Computed values

1T-TiTe2 (P-3m1) by PBE+D3(BJ) => volume 25.1 Å³ per atom [expt.: volume = 26.76 Å³/atom (diffraction)]